Calculated properties

WC predicts that Mg1 Ni6 Sc1 Ti4 [I4/mmm] has a N(E) within ~0.4 eV of EF of 1.028 states/eV per atom.

r2SCAN gives Co2 Ni1 Si5 Ti1 [P3m1] (+1.6% uniaxial strain parallel to [11-20]) a length of lattice vector a of 3.818 Å, a c-axis lattice parameter of 9.359 Å, a density of 5.076 g/cc, a ⟨dNN⟩ of 2.308 Å, a shortest Ni–neighbor distance in the first coordination shell of 2.323 Å and a distance from Ni to its farthest first-shell neighbor of 2.487 Å.

TASK predicts that CsCl3 [R-3m] has an effective mass of electrons of 3.57 m_e.

r2SCAN predicts that B2 In1 N3 [P63/m] (pressure: 3 GPa) has a hole effective mass (harmonic mean over directions) of 1.577 m_e.

HSE06 predicts that V6WFe [Amm2] has a calculated energy band gap of 0.0 eV.

MEAM (force field) predicts that Ni8 W1 [I4/mmm] (-2.4% uniaxial strain parallel to [100]) has a ΔE vs. the undeformed cell of 6.019 meV/atom and a uniaxial stress (+ tensile, − compressive) of -7.465 GPa.

HSE06 gives Ge2 Hf3 [P4/mbm] (biaxially strained by -1.2% in the (001) plane) an average volume per atom of 19 Å3/atom.

PBEsol gives Al1 Co1 Cu1 [P3m1] (remark: without LO-TO splitting) an ω_max(Γ) of 348 cm⁻¹.

LDA predicts that SrPbPCl [Pmm2] (remark: doubtful) has an effective mass of electrons of 0.73 m_e.

HISS gives Ge2 Mn1 [I4/mmm] (remark: doubtful) an average volume per atom of 17 Å3/atom.

LDA gives hexagonal vanadium diboride (biaxially strained by -2.4% in the (0001) plane) (remark: without LO-TO splitting) an ω_max(Γ) of 1044 cm⁻¹.

r2SCAN gives Hf1 Ni1 Si2 [Cmcm] a calculated energy band gap of 0.0 eV.

PBEsol predicts that a two-dimensional crystal of F1 I1 Pb1 (remark: doubtful) has a hole effective mass (harmonic mean over directions) of 0.464 m_e.

PBEsol+DMFT predicts that Cr1 Ir6 Zr1 [P4/mmm] (at the lattice parameters of TaCrIr6) has a maximum long-time d-shell magnetic moment in the paramagnetic phase of 0.756 μ_B, a max. instantaneous d moment of 2.197 μ_B and a quasiparticle mass enhancement of 1.277.

PET-OMat-S (machine-learned potential) gives LuPt2Al2 [P4/nmm] (-2% uniaxial strain along [110]) a ΔE vs. the undeformed cell of 3.406 meV/atom and a uniaxial stress (+ tensile, − compressive) of -3.081 GPa.

PET-OMat-S (machine-learned potential) predicts that MnCo2Zn [Fm-3m] (remark: without LO-TO splitting) has an ω_max(Γ) of 263 cm⁻¹.

r2SCAN predicts that Mn1 O1 Zr3 [Cmcm] has an average volume per atom of 16 Å3/atom.

PBEsol gives Co3 Mo1 Ru4 [Cmm2] an average volume per atom of 12 Å3/atom.

When unstrained PbO (α-PbO litharge, tetragonal, P4/nmm) is measured, the band gap is 1.92 eV. HSE06 predicts that alpha-lead(II) oxide (-2% uniaxial strain parallel to [110]) has a calculated energy band gap of 1.8 eV.

HSE06+D3 predicts that B4 C1 Cl6 O1 [R3m] (pressure: 4 GPa) has a relative volume change of -22.40 %.

r2SCAN gives F1 O2 Se1 Tl1 [P21/m] (at the lattice parameters of KSeO2F) a ⟨dNN⟩ of 1.921 Å and a mean distance between the thallium site and the 7 closest atoms of 2.881 Å.

HSE06 predicts that Ir7Co [Fm-3m] (remark: without LO-TO splitting) has an ω_max(Γ) of 224 cm⁻¹.

PBEsol gives Cu1 F6 Li3 [R3] an average volume per atom of 10 Å3/atom.

Experiment gives unstrained CuGaO2 (Pna21) a band gap of 1.47 eV (powder, diffuse reflectance absorption edge). r2SCANh predicts that β-copper gallium oxide (biaxially strained by -2.4% in the (010) plane) (remark: doubtful) has a calculated lowest direct bandgap of 0.763 eV.